Compound, Space group, Case, Functional, Result, lab value
fluorite TiO2, Fm-3m, -, revPBE, volume 9.5 Å^3/atom, "TiO2 (P42/mnm): volume = 10.39 Å³/atom (300 K, diffraction)"
monoclinic Ru2PtNi, #10, at 3 gigapascals, rev-vdW-DF2, DOS near E_F (about ±0.2 eV) 1.515 states/eV per atom; average band velocity magnitude at E_F 3.080 10⁵ m/s, -
monoclinic CdAlS2Cl, #10, at 1.5 gigapascals, r2SCAN, average electron effective mass 0.29 m_e, -
BiCu2PS2, I4/mmm, -, PBE, DOS near E_F (about ±0.2 eV) 0.759 states/eV per atom, -